Computed values

r2SCAN+rVV10 run on P4S5 [P212121] finished: mean atomic volume = 26.6 Å3/atom [experiment: P4S5 (P21/m): volume = 23.20 Å³/atom (diffraction)]
r2SCAN run on Mg8VO9 [P-31m, #162] finished: mean atomic volume = 9.3 Å3/atom